| crystal | symmetry | system | functional | remark | result | expt. |
|---|---|---|---|---|---|---|
| cubic Nb4SnSe8 | F-43m, No. 216 | As incorporated on the Sn sublattice (AsSn), substitution level 1/4 | PBE0 | doubtful | calculated widest gap near the Fermi level 1.018 eV; calculated gap between filled and empty levels 1.018 eV; net spin moment of the cell 1 μB | - |
| triclinic SnGe5SeTe5 | P1, No. 1 | - | PBEsol | - | calculated widest gap near the Fermi level 0.389 eV; calculated gap between filled and empty levels 0.389 eV | - |
| GaAl3Sb4 | Cc | Cd substituting for Al (site 1 of 3), 1 in 12 | HSE06 | - | calculated widest gap near the Fermi level 1.258 eV; calculated gap between filled and empty levels 0.000 eV | - |
| triclinic RbAuI4O12 | P1, No. 1 | neutral O vacancy (VO) (site 6 of 6), supercell size: 36 atoms | HSE06 | - | calculated widest gap near the Fermi level 2.363 eV; calculated gap between filled and empty levels 2.363 eV | undoped RbAuI4O12 (C2): band gap 2.5 eV |